Compound, Symmetry, Case, experimental value, Theory, Remark, Result
AlPbPt3Zn3, Amm2, -, -, DFT-PBE, -, ρ 12.48 g/cm^3; average nearest-neighbor distance ⟨d_NN⟩ 2.595 Å; unit-cell edge length a 3.608 Å; b 8.741 Å; c lattice constant 8.570 Å; average distance from the Pb site to its 10 nearest neighbors 3.006 Å
rocksalt barium monosulfide, Fm-3m, -, highest zone-centre phonon = 150 cm⁻¹ (infrared reflection TO mode), PET-MAD-S 1.6+D3(BJ) (machine-learned potential), without LO-TO splitting, ω_max(Γ) 157 cm^-1
Co9Pd5, P3m1, -, -, DFT (r2SCAN), -, calculated E_gap 0.00 eV
CsGeBrI2, P4/mmm, on the lattice of CsGeClI2, -, vdW-DF-cx, -, calculated E_gap 0.00 eV
HfS6SnZr, P3m1, -, -, PBE+D3(BJ), -, electron effective mass m* 0.54 m0
O3-potassium chromium disulfide, -, moments aligned ferromagnetically, "KCrS2 (F5_1 type, R-3m): a = 3.62, c = 21.2 Å", DFT (r2SCAN), -, unit-cell edge length a 3.648 Å; c lattice constant 21.25 Å; ρ 3.157 g/cm^3; average nearest-neighbor distance ⟨d_NN⟩ 2.617 Å
CeIn2O6Pb, R32, -, -, SevenNet-0 (machine-learned potential), without LO-TO splitting, ω_max(Γ) 590 cm^-1
HgPbTe2, R-3m, at a pressure of 3 GPa, -, WC, -, average DOS within approximately ±0.2 eV of the Fermi level 0.345 states/eV per atom; mean Fermi velocity ⟨v_F⟩ 7.167 10⁵ m/s
Ce2STe, P4/mmm, "(100) biaxial strain, ε = -0.5%", -, DFT-PBEsol, doubtful, net magnetic moment μ 0.31 Bohr magnetons per atom
MoSnS4, P-6m2, -, -, optB88-vdW, without LO-TO splitting, ω_max(Γ) 409 cm^-1
Se4Sn3Te2, P3m1, -, -, optB88-vdW, -, average volume per atom 29.4 Å^3/atom
MgO, P42/mnm, "+2% uniaxial strain along [001], other dimensions held", unstrained MgO (Fm-3m): band gap = 7.8 eV (direct), PBE0@PBE, -, "calculated direct gap E_g,dir 5.680 eV"